MGGAC gives SnVGe2 (Pmc21) (on the lattice of SnSiGe2) an average DOS within approximately ±0.2 eV of the Fermi level of 0.601 states/eV per atom, a spin polarization P close to the Fermi level of 1.36 % and a highest spin magnetic moment among all atomic sites of 1.798 μB.
HISS predicts that Fe3CoNi2 (P4/mmm) (remark: doubtful: the cell isn't fully relaxed) has an average DOS within approximately ±0.2 eV of the Fermi level of 0.255 states/eV per atom, a spin polarization P close to the Fermi level of -18.17 % and a highest spin magnetic moment among all atomic sites of 3.509 μB.
SCAN predicts that Ni7Au (Fm-3m) has an average DOS within approximately ±0.2 eV of the Fermi level of 0.904 states/eV per atom, a spin polarization P close to the Fermi level of -67.30 % and a highest spin magnetic moment among all atomic sites of 0.821 μB.
r²SCAN+rVV10 gives HfTiMoAu (P4mm) (remark: doubtful) an average DOS within approximately ±0.2 eV of the Fermi level of 0.725 states/eV per atom.
r²SCAN+SOC predicts that Ti3IrCuIn3 (P-6) has an average DOS within approximately ±0.2 eV of the Fermi level of 0.722 states/eV per atom.
rev-vdW-DF2 gives VGeSi (I4mm) an average DOS within approximately ±0.2 eV of the Fermi level of 0.442 states/eV per atom and a Fermi velocity averaged over the Fermi surface of 4.726 10⁵ m/s.
DFT (r2SCAN) gives half-Heusler CoNbSb (remark: doubtful: the cells may be in different spin or electronic states, so their differences needn't come from the stated change) an average DOS within approximately ±0.2 eV of the Fermi level of 1.430 states/eV per atom, a Fermi velocity averaged over the Fermi surface of 2.243 10⁵ m/s, a directionally averaged bare plasma frequency of 3.887 eV and a direction-averaged resistivity scaling figure of merit (ρ_0λ) of 9.726 10⁻¹⁶ Ω m².
DFT (r2SCAN) gives VWRhNi (Pmmm) (on the lattice of VWRhPt) an average DOS within approximately ±0.2 eV of the Fermi level of 0.708 states/eV per atom, a Fermi velocity averaged over the Fermi surface of 4.166 10⁵ m/s and a highest spin magnetic moment among all atomic sites of 0.054 μB.
DFT (r2SCAN) predicts that VTi3Si2Ge2 (Pm) (on the lattice of ZrTi3Si2Ge2) has an average DOS within approximately ±0.2 eV of the Fermi level of 0.628 states/eV per atom.
optB86b-vdW predicts that SrAu2ZnGa (I-4m2) has an average DOS within approximately ±0.2 eV of the Fermi level of 0.467 states/eV per atom.
AM05 predicts that TiMo2Ru (I4/mmm) has an average DOS within approximately ±0.2 eV of the Fermi level of 0.510 states/eV per atom.
r²SCAN-L predicts that Pd4AuGaP (P4/mmm) (remark: doubtful) has an average DOS within approximately ±0.2 eV of the Fermi level of 0.389 states/eV per atom.
hybrid DFT (HSE06) gives TiNb3C2N2 (P4/mmm) an average DOS within approximately ±0.2 eV of the Fermi level of 0.349 states/eV per atom.
DFT (r2SCAN) predicts that L10 NiFe (+2.4% shear strain between [001] and [100]) has an average DOS within approximately ±0.2 eV of the Fermi level of 0.627 states/eV per atom, a Fermi velocity averaged over the Fermi surface of 4.889 10⁵ m/s, a spin polarization P close to the Fermi level of -53.04 %, a highest spin magnetic moment among all atomic sites of 2.964 μB, a ΔE vs. the undeformed cell of 2.302 meV per atom and a shear stress of 2.822 GPa. Experiment gives unstrained NiFe (alloy, Fm-3m) an ordered moment of 2.6 μB (for Fe, neutron diffuse scattering).
DFT (r2SCAN) gives Ba2ZnSi (R3m) an average DOS within approximately ±0.2 eV of the Fermi level of 0.639 states/eV per atom, a Fermi velocity averaged over the Fermi surface of 2.497 10⁵ m/s, a directionally averaged bare plasma frequency of 1.905 eV, an intraband plasma energy for polarisation parallel to the basal plane of 1.923 eV, an ω_p ∥ c of 1.869 eV and a direction-averaged resistivity scaling figure of merit (ρ_0λ) of 40.77 10⁻¹⁶ Ω m².
DFT-PBEsol predicts that YRhAuAg (Pmmm) has an average DOS within approximately ±0.2 eV of the Fermi level of 0.111 states/eV per atom, a Voigt–Reuss–Hill shear modulus of 55.16 GPa, a VRH Young's modulus of 146.0 GPa, a directionally averaged bare plasma frequency of 3.253 eV, a direction-averaged resistivity scaling figure of merit (ρ_0λ) of 39.19 10⁻¹⁶ Ω m² and a Poisson's ratio (Voigt–Reuss–Hill average) of 0.323.
DFT-PBEsol gives TiMo3CN (Imm2) an average DOS within approximately ±0.2 eV of the Fermi level of 0.487 states/eV per atom, a Voigt–Reuss–Hill shear modulus of 152.2 GPa, a VRH Young's modulus of 383.9 GPa, a directionally averaged bare plasma frequency of 4.060 eV, a direction-averaged resistivity scaling figure of merit (ρ_0λ) of 12.24 10⁻¹⁶ Ω m² and a Poisson's ratio (Voigt–Reuss–Hill average) of 0.261.
r²SCAN+SOC predicts that Zn4Cu (I4/mmm) has an average DOS within approximately ±0.2 eV of the Fermi level of 0.254 states/eV per atom.
TPSS predicts that RhNi2Mg3 (P4/mmm) has an average DOS within approximately ±0.2 eV of the Fermi level of 0.389 states/eV per atom.
DFT (r2SCAN) gives Co2NiAl3 (P4/mmm) an average DOS within approximately ±0.2 eV of the Fermi level of 0.559 states/eV per atom.
DFT (LDA) gives Ni2AgGa2 (P-3m1) (on the lattice of Pt2AgGa2) an average DOS within approximately ±0.2 eV of the Fermi level of 0.533 states/eV per atom.
HSE12s+SOC predicts that Y3Au2Ga (P4/mmm) (+1.5% uniaxial strain along [100]) has an average DOS within approximately ±0.2 eV of the Fermi level of 0.464 states/eV per atom, a ΔE vs. the undeformed cell of 1.479 meV per atom and a uniaxial stress σ (positive in tension) of 1.215 GPa.
vdW-DF2 predicts that Mg2NiPd (Fm-3m) has an average DOS within approximately ±0.2 eV of the Fermi level of 0.520 states/eV per atom and a Fermi velocity averaged over the Fermi surface of 6.017 10⁵ m/s.
DFT-PBEsol predicts that PdCoO2 delafossite (-0.8% biaxial strain in the (10-10) plane) has an average DOS within approximately ±0.2 eV of the Fermi level of 0.152 states/eV per atom, a Fermi velocity averaged over the Fermi surface of 5.598 10⁵ m/s, a ΔE vs. the undeformed cell of 1.963 meV per atom and an average in-plane stress (σ_xx + σ_yy)/2 (tensile > 0) of -3.914 GPa.